Zr4SrC4O (No. 129)
functional: DFT (r2SCAN)
calculated E_gap: 0.00 eV

LaBN2 (No. 2)
functional: DD-RSH-CAM with spin-orbit coupling
calculated E_gap: 3.62 eV

anti-Ruddlesden-Popper Sr4Sb2O (No. 139)
functional: hybrid DFT (HSE06)
calculated E_gap: 1.54 eV

K2LiGdH6 (Fm-3m)
functional: hybrid DFT (HSE06)
calculated E_gap: 3.16 eV

Ag2HgGeS4 (Pc)
functional: DD-r2SCANH with spin-orbit coupling
calculated E_gap: 1.74 eV

SnZn23Te24 (No. 115)
functional: r2SCAN+rVV10
calculated E_gap: 0.36 eV

Ca2HfTiO6 (R3)
functional: DD-r2SCANH with spin-orbit coupling
calculated E_gap: 6.66 eV

In2TlF7 (No. 12)
functional: r2SCAN+rVV10
calculated E_gap: 4.15 eV

B20 OsSi
functional: r2SCANh
calculated E_gap: 1.10 eV
experimental value: band gap 0.34 eV (cubic)

Y3LaN4 (No. 31)
functional: DFT (r2SCAN)
calculated E_gap: 1.34 eV

GaCuBaNa2Si3 (No. 31)
functional: hybrid DFT (HSE06)
calculated E_gap: 0.00 eV

Be2NbC2 (No. 164)
functional: DFT (r2SCAN)
calculated E_gap: 0.00 eV

PaO4B (No. 2)
functional: r2SCAN+rVV10
calculated E_gap: 2.70 eV

BiCa3I3 (No. 11)
functional: an optimally tuned hybrid with spin-orbit coupling
calculated E_gap: 2.04 eV

Ba2GeSiN4 (Cmc21)
functional: DFT (r2SCAN)
calculated E_gap: 1.71 eV

delafossite AgRhO2 (R-3m)
functional: hybrid DFT (HSE06)
calculated E_gap: 2.11 eV
experimental value: optical gap 1.7 eV (the onset of absorption, at an unstated temperature, by diffuse reflectance, on a powder in KBr)